Calculations on La<sub>5</sub>Bi<sub>2</sub>O<sub>12</sub> (space group C2/m, no. 12) with r²SCAN, with independent particles yield an imaginary refractive index k of the film at 193 nm of 1.05, an index of refraction of the film at 193 nm of 2.37 and a thickness for OD 3 at 193 nm of 99 nm.

Calculations on CdGa<sub>4</sub>Sb<sub>4</sub>Se (space group Imm2, no. 44) with rev-vdW-DF2 yield a ρ of 5.41 g/cm3 and an energy above the convex hull of competing phases of 20 meV/atom.

Calculations on TaW (space group Pm-3m) with DFT-r2SCAN yield a magnetization M of 0.00 μ_B/atom.

With r²SCAN+U, we obtain for ZnV<sub>4</sub>(PO<sub>4</sub>)<sub>6</sub> (space group P-1, no. 2) a MFP above which phonons contribute half of κ<sub>L</sub> at room temperature from the Boltzmann transport equation with r²SCAN+U of 12.2 nm and a 4-phonon to total scattering rate ratio τ<sub>4ph</sub>⁻¹/τ<sub>tot</sub>⁻¹ for heat-carrying modes (phonon BTE, r2SCAN+U, 300 K) of 11.8 %.

Calculations on Zr3TiN4 (space group Pm-3m) with DFT-r2SCAN yield a ρ of 6.80 g/cm3, an energy above the convex hull of competing phases of 62 meV/atom, a cohesion energy of 6.99 eV atom⁻¹ and a density of states at the Fermi energy of 0.39 per eV per atom.

With DFT-HSE06, we obtain for Cu<sub>2</sub>InGaS<sub>4</sub> (space group I-42m, no. 121) a calculated smallest direct gap of 1.43 eV.

Calculations on Tl2CdSnTe4 (space group I-42m) (temperature: 900, bands: hse06, carriers: holes, doping: 19) with phonons at Γ and the response to a field (r²SCAN+rVV10) yield a low-frequency dielectric constant used as input to AMSET of 28.3 and an effective energy of the polar optical phonons of 9 meV.

Calculations on BaZn2(AsO4)2 (space group P21/c) with Boltzmann equation in r²SCAN yield a coherence fraction κ<sub>C</sub>/(κ<sub>P</sub> + κ<sub>C</sub>) at room temperature from r2SCAN BTE calculations of 29.61 % and a mean relative phonon linewidth at room temperature (BTE, r2SCAN) of 4.34 %.

Calculations on RbAgGeF<sub>6</sub> (space group P312, no. 149) with r²SCAN, static, by perturbation theory yield a largest zero-frequency second-harmonic coefficient d for co-polarized fields of 0.13 pm/V and a powder-averaged static SHG coefficient of 0.0875 pm/V.

Calculations on the (10-2) face of LiGd<sub>2</sub>RuO<sub>6</sub> (space group P2<sub>1</sub>/c, no. 14) with DFT-r2SCAN yield a specific surface energy of 1.16 J/m2.

Calculations on Na3Sb (space group P63/mmc) with HSE06+D3 yield a calculated smallest direct gap of 1.29 eV, a ρ of 2.98 g/cm3 and an energy above the convex hull of competing phases of 23 meV/atom. Experiment gives it a band gap of 1.1 eV (hexagonal, Na3As type, n-type) and a density of 2.67 g/cm³ (Na3As type).

Calculations on the (10-2) surface of Sc5O (space group C2/c) with DFT-r2SCAN yield an E<sub>vac</sub> − E<sub>F</sub> of 3.07 eV.

With DFT-r2SCAN, we obtain for the (12-33) face of Pd<sub>4</sub>Cu<sub>3</sub>Al<sub>2</sub> (space group P-3m1, no. 164) an E<sub>vac</sub> − E<sub>F</sub> of 4.57 eV.

With DFT-PBEsol, we obtain for gallium(III) phosphate (space group I-4, no. 82) a calculated band gap E<sub>g</sub> of 4.79 eV. Experiment gives GaPO4 (P3121) a band gap of 7.1 eV.

Calculations on Ti<sub>4</sub>N<sub>5</sub> (space group I4/m, no. 87) (double counting: following, bands: r2scan, kelvin: 600, wavelength: 5000) with r²SCAN+DMFT at 600 K with a U on the anions, paramagnetic, from the conductivity under 0.5 eV yield an effective plasma frequency ω<sub>p</sub> from the DMFT optical spectral weight below 0.5 eV of 3.46 eV.

With DFT-HSE06, we obtain for ThTa2O7 (space group C2/m) a calculated band gap E<sub>g</sub> of 4.27 eV.

Calculations on Y<sub>2</sub>Co<sub>3</sub>Ru (space group R-3m, no. 166) with DFT-r2SCAN yield a magnetization M of 0.74 μ_B/atom.

Calculations on Nd<sub>2</sub>IrAg (space group P2<sub>1</sub>/m, no. 11) (wavelength: 350, thickness: 10) with DFT-PBEsol yield a colour coordinate b* of -2, a CIE 1976 a,b chroma of 2, a solar absorptivity of a planar surface of 43 %, a daylight transmittance at a film thickness of 10 nm of 23 %, a width of the photon-energy range with indefinite permittivity of 0.00 eV and a reflectance contrast between polarisations at 350 nm of 5 points.

Calculations on lithium gallium diselenide (space group Pna2<sub>1</sub>, no. 33) with TASK yield a calculated direct–fundamental bandgap difference (TASK) of 0.00 eV.

Calculations on CdAlSbTe (space group Pca2<sub>1</sub>, no. 29) with DFT-r2SCAN yield a r2SCAN high-frequency relative permittivity of 8.71.

With r²SCAN+rVV10, we obtain for the (010) surface of Ag2SnTeS2 (space group Cmc21) a specific surface energy of 0.35 J/m2.

Calculations on Mg<sub>3</sub>CdS<sub>4</sub> (space group P-43m, no. 215) with DFT-HSE06 yield a calculated band gap E<sub>g</sub> of 3.79 eV.

Calculations on ZnBe2Te3 (space group Cc) with DFT-r2SCAN yield an a-axis lattice thermal conductivity at room temperature (r2SCAN, phonon BTE) of 18.12 W/m·K, a phonon thermal conductivity along b at room temperature from r²SCAN Boltzmann transport calculations of 16.06 W/m·K, a lattice contribution to the c-axis thermal conductivity at room temperature from Boltzmann transport theory at the r2SCAN level of 17.89 W/m·K, a phonon mean-free-path at a normalised accumulated thermal conductivity of 0.5 at room temperature (Peierls–Boltzmann equation, r²SCAN) of 210.3 nm, a r2SCAN-BTE orientationally averaged lattice thermal conductivity at room temperature in the isotopically pure limit of 18.85 W/m·K and a relative weight of four-phonon processes in the scattering of heat-conducting phonons at room temperature (r2SCAN Boltzmann transport) of 7.2 %.

Calculations on CsCl-type ScCd with DFT-r2SCAN yield an electrical resistivity due to phonon scattering at room temperature in the direction of highest conductivity, calculated with r²SCAN of 18.29 μΩ-cm.

With Boltzmann equation in r²SCAN+U, we obtain for La<sub>2</sub>MnZrO<sub>6</sub> (space group P2<sub>1</sub>/c, no. 14) (remark: without scattering by spins) a lattice thermal conductivity anisotropy κ<sub>max</sub>/κ<sub>min</sub> at room temperature (r2SCAN+U) of 1.21, a smallest principal value of the r2SCAN+U lattice thermal conductivity tensor at room temperature of 2.49 W/m·K and a Tr(κ<sub>ph</sub>)/3 at room temperature from the phonon Boltzmann equation at the r2SCAN+U level of 2.76 W/m·K.

With r²SCAN+rVV10, we obtain for the (0001) face of BiInSe<sub>3</sub> (space group R3m, no. 160) a specific surface energy of 0.16 J/m2.

With DFT-r2SCAN, we obtain for the (111) face of antiperovskite Co<sub>3</sub>InN a specific surface energy of 1.47 J/m2.

With DFT-r2SCAN, we obtain for HfTaC<sub>2</sub> (space group R-3m, no. 166) a current spin polarisation (positive for majority spin) of 0.00 %, a lowest intraband plasma frequency over all polarization directions of 6.30 eV, a largest principal plasma frequency of 6.67 eV, a ρλ of 10.2 10⁻¹⁶ Ω m², a ρλ along the best axis of 9.5 10⁻¹⁶ Ω m² and a product of bulk resistivity and mean free path along the least favourable axis of 10.6 10⁻¹⁶ Ω m².

With Eliashberg theory (on r²SCAN's linear response, with PBEsol's spin-orbit correction), we obtain for Ta<sub>2</sub>SnC (space group P6<sub>3</sub>/mmc, no. 194) (spin-orbit: if heavy) a clean-limit coherence length (r2SCAN, with any SOC correction) of 651 nm and a λ<sub>ep</sub>⟨(ħω)²⟩ in r²SCAN, including any correction for spin–orbit coupling of 451 meV².

With DFT-r2SCAN, we obtain for Y<sub>3</sub>Cu<sub>2</sub>Ga<sub>7</sub> (space group Cmmm, no. 65) a width of the photon-energy range with indefinite permittivity of 0.00 eV, a CIE 1976 a,b chroma of 3, a L* of 79, an a* (CIE 1976 L*a*b*) of 3, a colour coordinate b* of 2 and a minimum ħω_p over polarizations of 2.65 eV.

With DFT-r2SCAN, we obtain for the (010) face of Ba<sub>4</sub>Ag<sub>3</sub>Mn<sub>2</sub>O<sub>4</sub>Se<sub>4</sub> (space group Ibam, no. 72) a specific surface energy of 0.55 J/m2.

Calculations on the (111) face of La<sub>3</sub>AlO (space group Pm-3m, no. 221) with DFT-r2SCAN yield an E<sub>vac</sub> − E<sub>F</sub> of 3.15 eV.